When HgCaGeSe$_{3}$ (space group P$\bar{6}$, No. 174) is calculated with PET-OMat-S (machine-learned potential) (remark: without LO-TO splitting), the top zone-centre optical mode is 299 cm-1.

We ran LDA on CoCuAl (space group F-43m) and found that its density of states within about 0.2 eV of the Fermi energy is 0.998 states/eV per atom, its avg. Fermi velocity v$_{F}$ is 2.669 10⁵ m/s, its spin polarisation near the Fermi level is -34.81 % and its maximum local spin moment is 0.526 μB.

We ran LDA on CuInO (space group Cmme, No. 67) and found that its density of states within about 0.4 eV of the Fermi energy is 0.162 states/eV per atom.

We ran r2SCAN on divanadium hydride (V$_{2}$H) (space group I4$_{1}$/amd, No. 141) and found that its density of states within about 0.4 eV of the Fermi energy is 0.655 states/eV per atom.

We ran SevenNet-l3i5 (machine-learned potential) on NbNa$_{2}$NO$_{6}$ (space group R32, No. 155) (pressure: 2.5 GPa) and found that its average volume per atom is 13.8 A^3/atom.

When tungsten digermanide (WGe$_{2}$) (space group I4/mmm, No. 139) is calculated with CHGNet 0.3.0 (machine-learned potential), the average volume per atom is 15.5 A^3/atom.

When FeCdMg$_{2}$O$_{4}$ (space group P4/mmm, No. 123) (pressure: 2.5 GPa) is calculated with PBEsol, the magnetization M is 0.37 μB per atom.

We ran PBEsol on antiperovskite Ca$_{3}$SbN and found that its calculated electronic band gap is 0.32 eV.

We ran optB88-vdW on TaNbO5 (space group P1) (P1 order with 33% unlike pairs) (remark: doubtful: the cells may differ in a second way, such as a distortion that only some of them made, so their differences needn't come from the stated change) and found that its average volume per atom is 14.1 A^3/atom.

When TiNb$_{3}$O$_{8}$ (space group Cmmm, No. 65) is calculated with SevenNet-0 (machine-learned potential), the arithmetic mean of the Voigt and Reuss shear moduli is 69.55 GPa, the Hill-averaged Young's modulus is 188.9 GPa, the VRH Poisson's ratio is 0.358, the isotropic aggregate V$_{P}$ is 7.711 km/s, the polycrystalline transverse sound velocity is 3.627 km/s and the Debye temperature Θ$_{D}$ from the average sound velocity is 532.4 K.

We ran PBEsol on a sheet of molybdenum(IV) sulfide (MoS$_{2}$) (both in-plane lattice constants changed by -1.6%) and found that its E$_{strain}$ is 8.677 meV/atom and its avg. in-plane σ$_{2D}$ (tension > 0) is -2.956 N/m.

When fcc cobalt is calculated with r2SCAN, the density of states within about 0.2 eV of the Fermi energy is 0.645 states/eV per atom, the avg. Fermi velocity v$_{F}$ is 5.376 10⁵ m/s, the spin polarisation near the Fermi level is -60.99 %, the arithmetic mean of the Voigt and Reuss shear moduli is 108.0 GPa, the Hill-averaged Young's modulus is 277.7 GPa and the C11 is 287.7 GPa. In experiments on it, the Young's modulus is 199.7 GPa (β (fcc), 298 K) and the C11 is 225 GPa (298 K). In experiments on Co (P63/mmc), the shear modulus is 74.82 GPa (polycrystal, 298 K).

We ran HSE06@PBE on rutile germanium oxide and found that its calculated electronic band gap is 2.96 eV. In the lab, it shows a band gap of 4.68 eV (rutile).

We ran SevenNet-l3i5 (machine-learned potential) on Sn$_{2}$Ni$_{2}$CuAg$_{3}$ (space group P$\bar{4}$m2, No. 115) (-0.8% [100] uniaxial strain) and found that its average volume per atom is 16.2 A^3/atom.

When Sc3AlIn2N6 (space group P31m) is calculated with PBEsol, the formation energy is -1.11 eV/atom.

When MnCdSe$_{2}$ (space group Pm, No. 6) ((100) plane strained biaxially by +3%, remaining dimensions unchanged) is calculated with r2SCAN, the average electron effective mass is 0.16 m_e.